Calculations on hexagonal InGaO₃ (P6₃/mmc, hexagonal) (under 6 GPa) with LDA yield a calculated band gap of 1.73 eV. Experiment gives InGaO3 (β-Ga2O3 type, C2/m) at ambient pressure a band gap of 3.3 eV (approximate).
With HSE06@PBE, we obtain for HfGeO4 (P21/m) a calculated band gap of 5.15 eV.
Calculations on cubic cesium lead fluoride with HSE06 yield a calculated band gap of 3.70 eV.
Calculations on cubic manganese hexafluorozirconate with HSE06 yield a calculated band gap of 5.67 eV.
Calculations on LiFeP (P4/nmm, tetragonal) (+3% strain applied along the [110] axis) with LDA yield a calculated band gap of 0.00 eV.
Calculations on TaNbAsP (Imm2, orthorhombic) ((001)-plane biaxial strain: -1%) with PBEsol yield a calculated band gap of 0.00 eV.
With HSE06@PBE, we obtain for SnSiGe2O8 (P-1) (+1% biaxial strain in the (001) plane, other dimensions held) a calculated band gap of 3.52 eV.
Calculations on AgMgBO₃ (C2/c, monoclinic) (in the unit cell of NaMgBO₃) with PBE0@PBE yield a calculated band gap of 3.44 eV.
With PBEsol, we obtain for NbW₆ (C2/m, monoclinic) ((001)-plane biaxial strain: +3%) a calculated band gap of 0.00 eV.
Calculations on GeSiN₂O (Cc, monoclinic) with GW (G0W0@PBE) yield a calculated band gap of 6.00 eV.
Calculations on TiW₂NbSi₄ (Pmm2, orthorhombic) (-1% strain applied along the [010] axis) with LDA yield a calculated band gap of 0.00 eV.
With HSE06, we obtain for cubic perovskite lead zirconate a calculated band gap of 3.48 eV.
Calculations on In2GaAlO6 (Cm) (-1% uniaxial strain along [010]) with HSE06@PBE yield a calculated band gap of 3.00 eV.
Calculations on Ge₂SSe (Pmn2₁, orthorhombic) with GW (G0W0@PBE) yield a calculated band gap of 1.11 eV. Measurements on Ge2SSe (alloy, Pnma) find a band gap of 1.38 eV (polarised absorption and photoreflectance).
Calculations on alpha-germanium nitride ((0001)-plane biaxial strain: -1%) with HSE06@PBE yield a calculated band gap of 3.95 eV.
With PBE, we obtain for BaSrMg₄Bi₄ (P3̄m1, trigonal) (uniaxial strain ∥ [11̄00]: +2.4%, transverse dimensions constant) a calculated band gap of 0.28 eV.
Calculations on Hf₃N₂O₃ (Cmcm, orthorhombic) with PBE0@PBE yield a calculated band gap of 5.37 eV.
Calculations on NaLiTa2O6 (R3) (-3% uniaxial strain along [11-20]) with PBE yield a calculated band gap of 3.33 eV.
With B3LYP, we obtain for lutetium niobate (LuNbO₄) (P4̄m2, tetragonal) a calculated band gap of 3.34 eV.
With SCAN, we obtain for spinel CdSc₂S₄ a calculated band gap of 1.34 eV. When it is measured, the band gap is 2.3 eV (spinel).
With PBEsol, we obtain for In₂Ga₂N₃Sb (Pm, monoclinic) a calculated band gap of 0.00 eV.
With PBE, we obtain for TiO2-II (Pbcn) (+2.4% biaxial strain in the (010) plane) a calculated band gap of 2.38 eV. As measured, TiO2 (Pbcn) has a band gap of 3.18 eV (powder, nanostructure, valence-loss EELS and UV-VIS diffuse reflectance).
With r2SCAN, we obtain for Ga₂SeS (P6̄m2, hexagonal) ((0001)-plane biaxial strain: -1%) a calculated band gap of 1.65 eV.
Calculations on WMo₃S₈ (Pmm2, orthorhombic) ((010)-plane biaxial strain: +1%) with vdW-DF-C09 yield a calculated band gap of 0.72 eV.